Calculated properties

With DFT-r2SCAN, we obtain for CuSbS (space group Pmn21) a volume of 19.7 Å³/atom.

Calculations on Ti3RhPt2 (space group P4/mmm) with DFT-PBEsol yield a volume of 14.8 Å³/atom.

Calculations on ZnS (space group P3m1, no. 156) ((11-20) biaxial strain, ε = +1%) with DFT-r2SCAN yield a volume of 19.8 Å³/atom. Experiment gives unstrained ZnS (16-layer polytype, P63mc) a volume of 19.78 Å³/atom (diffraction).

Calculations on ordered Na<sub>0.5</sub>K<sub>0.5</sub>TlBr<sub>2</sub> (space group Cmmm, no. 65) with MS1 yield a volume of 35.5 Å³/atom.